Simulation summary

When the GeO4Sn(010) surface (space group Cmmm) (thickness t = 6.6 Å) is calculated with DFT (PBEsol), the specific surface energy is 1.0 J m-2.

When the (001) face of Co (cobalt) (space group Fm-3m) (thickness t = 19.1 Å) is calculated with DFT (PBEsol), the magnetic moment per atom is 1.6 μB/atom.

When the (11-20) surface of NbAlMo (space group P3m1) (11.3 Å film) is calculated with revPBE, the E_vac − EF is 4.0 eV.

Experiment gives Mo (Im-3m) a plasma energy of 7.2 eV (295 K, Drude fit). Experiment gives Mo (Im-3m) a product of resistivity and mean free path of 7.7 10⁻¹⁶ Ω m² (film, 295 K, by Fuchs' model, Fuchs-Sondheimer fit of resistivity against thickness). We ran r2SCAN meta-GGA on Mo (space group Im-3m) and found that its DOS near EF (about ±0.4 eV) is 0.576 states/eV per atom, its unscreened plasma energy averaged over polarisation directions is 8.843 eV and its orientationally averaged ρλ figure of merit is 6.116 10⁻¹⁶ Ω m².

When a film, in (010) orientation, of NiZr (with a thickness of about 15 Å) is calculated with DFT (PBEsol), the a-axis length is 3.259 Å, the cell length b is 4.020 Å, the average nearest-neighbor distance is 2.607 Å and the z_max − z_min of the atomic positions is 12.48 Å.

When the Al2CuNi(110) surface (space group P4/mmm) (thickness t = 4.1 Å) is calculated with DFT (PBE), the specific surface energy is 1.3 J m-2.

When SiO2 (alpha, P3121) is measured, the formation enthalpy is -910.94 kJ/mol (298 K). When SiO2 (silicon dioxide) (space group P6422) is calculated with r2SCAN meta-GGA (remark: doubtful: it includes the strain energy of another functional's geometry), the formation energy from the elements is -3.0 eV/atom.

We ran MACE-MPA-0 (machine-learned potential) on the IrO4Ti(010) surface (space group Cmmm) (thickness t = 9.7 Å) and found that its specific surface energy is 0.6 J m-2.

When a two-dimensional crystal of BiIn2SbTe6 (space group Cm) (1-layer slab) is calculated with rev-vdW-DF2 (remark: doubtful), the ionization energy is 5.2 eV.

When a neutral Ti vacancy in TiTaC2 (space group R-3m) (28-atom cell, from the pure elements) is calculated with DFT (PBE) (remark: doubtful: it includes the strain energy of another functional's geometry), the ΔEf is 6.2 eV.

We ran HSE06 hybrid DFT on a film, in (10-10) orientation, of ZnSe (zinc(II) selenide) (t ≈ 10 Å, outermost Se atoms replaced with Te) and found that its theoretical electronic band gap is 2.1 eV.

We ran DFT (PBEsol) on ZrTiGe2Si2 (space group C2) and found that its min. internuclear distance is 2.608 Å.

We ran PBE+D3(BJ) on the (11-20) surface of Ga3Al2PAs4 (space group R3m) (4.0 Å film) and found that its ionization energy is 5.4 eV.

When F4Na3Rb (space group Pm-3m) is calculated with AM05 (remark: doubtful), the harmonic average of the effective mass of holes over crystal directions is 1.562 m_0.

We ran DFT-LDA on the (11-20) face of CrSi (chromium monosilicide) (space group P63/mmc) (thickness t = 8.3 Å) (remark: doubtful: it includes the strain energy of another functional's geometry) and found that its specific surface energy is 1.1 J m-2.

We ran PBE+D3(BJ) on a two-dimensional crystal of ReS6Se2W3 (space group Cm) (1-layer slab) and found that its cleavage energy Ecl is 0.6 J m-2.

When the AsGa3P2(11-20) surface (space group P3m1) (thickness t = 3.9 Å) is calculated with DFT-LDA, the electron affinity χ is 4.0 eV.

We ran DFT (PBE) on a phosphorus substitutional on arsenic (4-fold site) in AsGaInN (space group P3m1) (on 1 of 8 sublattice sites) and found that its DOS near EF (about ±0.4 eV) is 0.111 states/eV per atom.

We ran DFT (PBE) on face-centered cubic cadmium metal and found that its DOS near EF (about ±0.2 eV) is 0.393 states/eV per atom.

When a film, in (001) orientation, of NbSi4W (t ≈ 12 Å, outermost Si atoms replaced with As) is calculated with SCAN, the E_vac − EF is 4.8 eV.

We ran r2SCAN meta-GGA on a neutral zirconium antisite on the niobium site in F6NbZr (space group Fm-3m) (32-atom supercell) and found that its average outward displacement of the defect's nearest neighbors is -0.022 Å and its maximum atomic displacement in the host lattice is 0.022 Å.

When Ge4HfSi4Ti2Zr (space group C2) is calculated with r2SCAN meta-GGA, the DOS near EF (about ±0.4 eV) is 0.326 states/eV per atom and the alloy formation enthalpy from the C2 parent compounds HfTiGe2Si2 and ZrTiGe2Si2 is 0.077 meV per atom.

Measurements on AgGaS2 (I-42d) find a band gap of 2.7 eV (77 K, photoluminescence excitation). We ran DFT (PBEsol) on chalcopyrite silver thiogallate (space group I-42d) (remark: doubtful) and found that its theoretical largest energy gap near the Fermi level is 0.828 eV and its theoretical HOMO-LUMO gap is 0.828 eV.

We ran DFT (PBE) on a vanadium substitutional on tin (site 3 of 3) in Ge2N8SiSn3 (space group Pm) (on 1 of 9 sublattice sites) (remark: doubtful: the moment doesn't fit the electron count, so bands are partly filled on this k-mesh) and found that its theoretical largest energy gap near the Fermi level is 1.103 eV and its theoretical HOMO-LUMO gap is 0.000 eV.